Computed values

Formula & Space group & System & Functional & Remark & Result & experiment \\
\hline
rhombohedral AlInO₆Zn₃ & R3m & - & revPBE & doubtful: it includes the strain energy of another functional's geometry & formation energy -1.50 eV/atom & - \\
trigonal H₂NiO₂ & P3̄m1 & at 2 GPa & LDA+U & - & mean atomic volume 6.9 Å3/atom & H2NiO2 (P-3m1) at ambient pressure: volume 7.80 Å³/atom (293 K, diffraction) \\